1. face-centered cubic Ni: PET-OMat-S (machine-learned potential) volume 11 Å³ per atom [expt.: volume 10.94 Å³/atom (diffraction)]
2. In4O4SSe in Pmmm, ε_biax = +1% in the (001) plane: DFT-PBEsol (remark: doubtful) near-Fermi-level density of states (DOS, window half-width ≈ 0.2 eV) 0.027 states/eV per atom
3. HfZrNb2O8 in Pmm2, ε_biax = +0.5% in the (001) plane: DFT-r2SCAN (remark: doubtful: the average over energy may be far from the value at the Fermi level itself, and can even change the other way) near-Fermi-level density of states (DOS, window half-width ≈ 0.4 eV) 0.483 states/eV per atom
4. TaCo2 in Fd-3m, on the lattice of HfCo2: DFT-PBE maximum spin magnetic moment on a single atom 0.485 μ_B